With MACE-MPA-0 (machine-learned potential), we obtain for the point defect V_La^0 in LaO3Y (space group P2/m) (30-atom supercell, referenced to the pure elements) a defect formation enthalpy ΔHf of 9.59 eV.

Calculations on the (100) surface plane of CaGe2Mn2 (space group I4/mmm) (d_slab = 5.9 Å) with PBEsol yield an electronic density of states near the Fermi level (within about 0.2 eV) of 0.666 states/eV per atom, a spin polarisation near the Fermi level of -30.50 % and a maximum atom-resolved spin moment of 2.838 μ_B.

Calculations on the (110) surface plane of BeO2Zn (space group I-42d) (d_slab = 9.1 Å) with PBE yield an EA of 3.66 eV.

With PBEsol, we obtain for AgLiTa2Te6 (space group C2/m) a cell volume per atom of 24.7 Å^3/atom.

With WC, we obtain for ordered Si0.5Ge0.25Sn0.25 (space group P3m1) an electronic density of states near the Fermi level (within about 0.4 eV) of 0.099 states/eV per atom.

Calculations on M'-O4TaY (space group P2/c) with PBE yield a cell volume per atom of 12.6 Å^3/atom. As measured, O4TaY (P2/c) has a volume of 12.21 Å³/atom (diffraction).

With PBE+D3(BJ), we obtain for the point defect P_Se in Janus SSeSn (11.1% P doping, +0.75% biaxial strain in the (0001) plane) an a of 3.782 angstrom, a unit cell dimension c of 5.687 angstrom, a ⟨d⟩ from the doped site to its 3 NNs of 2.601 angstrom and an atomic volume change ΔΩ/Ω0 of -3.020 %.

Calculations on the (010) surface plane of SSe3TeZn5 (space group Imm2) (d_slab = 4.0 Å) with PBE yield an ionization potential of 5.20 eV.

With PBEsol, we obtain for the point defect V_Zr^0 in Co2Si2Zr (space group I4/mmm) (25-atom supercell, referenced to the pure elements) a defect formation enthalpy ΔHf of 4.58 eV.

With PBEsol, we obtain for the (100) surface plane of ordered CdSe0.4Te0.6 (space group I-4m2) (d_slab = 9.0 Å) an ionization potential of 5.36 eV.

Calculations on a nanosheet of ordered GeS0.5Se0.5 (space group Pm) (2-layer-thick film) with LDA yield a cleavage energy Ecl of 0.52 J/m².

With r²SCAN, we obtain for ordered Al0.75Ga0.25As (space group P-43m) an E_form of -0.59 eV per atom.

Calculations on the point defect V_N^0 (next to 3 Al and 3 Ga) in Al2GaN3 (space group P-3m1) (24-atom simulation cell) with PBEsol (remark: doubtful) yield a net magnetic moment of the simulation cell (spin only) of 0.122 μ_B and a maximum atom-resolved spin moment of 0.006 μ_B.

Calculations on the (100) surface of Ti4CS (space group I-4m2) (4.5 Å film) with PBEsol yield a work function Φ of 3.72 eV.

Calculations on a neutral N vacancy (site 1 of 3) in HfTi4N5 (space group R-3m) (40-atom cell, from the pure elements) with PBEsol yield a defect formation enthalpy ΔHf of 3.05 eV.

Calculations on a sheet of SiSeS with HSE06 (remark: doubtful: it includes the strain energy of another functional's geometry) yield an E_mix (reference: SiS2 and SiSe2 sheets of the same type) of 3.940 meV per atom.